{"formula": "KNaUSiO6", "sg": "P42/m", "xc": "r²SCAN", "E_form [eV per atom]": -2.91}
{"formula": "In5Al3(BO3)8", "sg": "R-3", "xc": "r²SCAN", "theoretical band gap [eV]": 4.46}
{"formula": "MgHg(SH)SCl", "sg": "P2_1/m", "xc": "HSE06+D3", "magnetic moment [Bohr magnetons per atom]": 0.00}
{"formula": "Cs2NaInBi2 (010) surface", "sg": "Ibam", "xc": "r2SCAN+rVV10", "ionization potential [eV]": 2.08}
{"formula": "Bi2MgS4", "sg": "Fd-3m", "xc": "HSE06", "magnetic moment [Bohr magnetons per atom]": 0.00}
{"formula": "CsGdO2", "sg": "R-3m", "xc": "HSE06", "E_form [eV per atom]": -2.61}
{"formula": "fergusonite LaNbO4", "experimental value": "volume = 13.85 Å³/atom (diffraction)", "xc": "PBEsol", "volume per atom [Å³ per atom]": 13.6}
{"formula": "NaAu", "sg": "P2_13", "xc": "r²SCAN", "crystallographic density D_x [g/cm^3]": 8.56, "energy relative to competing phases [meV/atom]": 119, "E_coh [eV per atom]": 2.48, "electronic density of states at the Fermi level N(E_F) [per eV per atom]": 0.13}